Simulation summary

Task: estimate the PBE result for zinc substituting for indium (site 3 of 3) in ordered In₁.₅Ga₀.₅O₃ [R3, no. 146] (1 of 12 replaced).
Answer: energy of substitution 2.4 eV

Q: What does PBEsol give for a neutral Ga-on-In antisite (site 1 of 4) in In4YGaAl6N12 [P1] (24-atom cell)?
A: The average outward relaxation of the first-neighbor shell around the defect is -0.147 Å and the maximum host-atom displacement is 0.156 Å.

Task: estimate the SevenNet-0 (machine-learned potential) result for Hf2ZrTi3NiAl2 [Pm].
Answer: bulk modulus 102 GPa

Task: estimate the RPBE result for arsenic substituting for silicon in CoNi₃Si₈ (cobalt nickel silicide) [Pm3̄m, no. 221] (As doping level: 12.5%).
Answer: density of electronic states g(E) within roughly 0.4 eV on either side of the Fermi level 0.275 states/eV per atom

Q: What does PBEsol give for vanadium substituting for titanium in HfZr₂TiO₈ (hafnium zirconium titanium oxide) [I4̄, no. 82] (1 of 4 replaced)?
A: The M_tot per cell is 0.998 Bohr magnetons and the largest on-site spin moment is 0.909 Bohr magnetons.

Task: estimate the vdW-DF2 result for the (11-20) surface of wurtzite ZnS [P63mc] (7.7 Å film).
Answer: specific surface energy 0.5 J/m2

Q: What does PBE give for ordered Hg₀.₅Zn₀.₅Se [P3m1, no. 156] (remark: doubtful: it includes the strain energy of another functional's geometry)?
A: The formation energy is -0.4 eV/atom.

Q: What does rev-vdW-DF2 give for indium substituting for silicon (site 4 of 5) in ordered Si₀.₅Ge₀.₅ [Cm, no. 8] (1 of 15 replaced) (remark: doubtful)?
A: The energy of substitution is 0.9 eV.

Q: What does r2SCAN+D3(BJ) give for the (112̄0) CdIn₄As₄S surface [R3m, no. 160] (film 6.5 angstroms in thickness)?
A: The calculated energy gap is 1.0 eV.

Task: estimate the PBEsol result for a neutral selenium vacancy (site 4 of 4) in Pb₂SnSe₃ (lead tin selenide) [P2/m, no. 10] (calculated in a cell of 24 atoms).
Answer: average outward relaxation of the first-neighbor shell around the defect -0.071 Å and maximum host-atom displacement 0.116 Å

Task: estimate the PBE result for N substituting for O (next to 1 Ge and 2 Hf) in HfGeO4 [Cmmm] (12.5% N).
Answer: unit-cell edge length a 6.578 Å, lattice constant b 6.690 Å, unit-cell parameter c 3.105 Å, mean dopant-site bond length (CN = 3) 2.057 Å and relative change in mean atomic volume 1.594 %

Task: estimate the r2SCAN+rVV10 result for carbon substituting for nitrogen (site 2 of 6) in AlB₅N₆ [Cm, no. 8] (1 of 18 replaced).
Answer: calculated E_LUMO − E_HOMO 1.037 eV

Task: estimate the LDA result for an ultrathin sheet of titanium disulfide (TiS₂) [P3̄m1, no. 164] (3-layer stack).
Answer: workfunction 6.1 eV

As measured, Sc2Si2O7 (C2/m) has a volume of 11.47 Å³/atom (diffraction).
Q: What does SevenNet-l3i5 (machine-learned potential) give for thortveitite-type scandium disilicate?
A: The mean atomic volume is 12 Å³/atom.

Q: What does PBEsol give for Pb₄Sn₂S₄TeSe [C2, no. 5]?
A: The calculated density is 7.272 g cm⁻³, the mean nearest-neighbor separation is 2.911 Å, the unit-cell edge length a is 7.323 Å, the lattice constant b is 12.69 Å, the unit-cell parameter c is 7.327 Å and the conventional unit cell angle β is 110.0 degrees.

Q: What does r2SCAN give for a neutral sulfur vacancy in ordered ZnS₀.₅Se₀.₅ [R3m, no. 160] (calculated in a cell of 28 atoms)?
A: The average outward relaxation of the first-neighbor shell around the defect is -0.195 Å and the maximum host-atom displacement is 0.695 Å.

Q: What does PBE give for selenium substituting for bromine in RbSn₂AsBr₂ [P6̄m2, no. 187] (1 of 8 replaced) (remark: doubtful: it includes the strain energy of another functional's geometry)?
A: The energy of substitution is 1.0 eV.

Q: What does LAK give for I substituting for Te (site 2 of 3) in Cd2Zn3Te5 [I-4m2] (20% I) (remark: doubtful)?
A: The M_tot per cell is 0.952 Bohr magnetons.

Task: estimate the PBEsol result for a slab cut parallel to the (101) plane of zirconia (ZrO₂) (slab thickness of about 15 Å).
Answer: CBM depth below vacuum 3.2 eV

Task: estimate the PBEsol result for ordered Ge₂.₅Si₀.₅N₄ [F4̄3m, no. 216].
Answer: formation energy -0.2 eV/atom

Task: estimate the PET-OMAD-S (machine-learned potential) result for B₄P₂AsSb [Pmm2, no. 25].
Answer: mean atomic volume 13 Å³/atom

Q: What does revPBE give for the (112̄0) In₃AsSb₂ surface [P3m1, no. 156] (film 4.5 angstroms in thickness)?
A: The CBM depth below vacuum is 3.3 eV.

Q: What does PET-MAD-S 1.6 (machine-learned potential) give for a sheet of Sb3AsP3I3?
A: The formation energy is 0.0 eV/atom.

Task: estimate the PBEsol result for HfSi₃O₈ [Immm, no. 71] (remark: doubtful: the cell and its end members may not have kept one structure).
Answer: E_mix (ref. SiO₂ and HfO₂, both P42/mnm) 158.7 meV atom⁻¹